When WCuO4 (P-1) is measured, the ordered moment is 0.67 μB (triclinic cuproscheelite, for Cu). According to MS2, triclinic WCuO4 in P-1, no. 2 has a spin moment at the Cu site of 0.70 μB.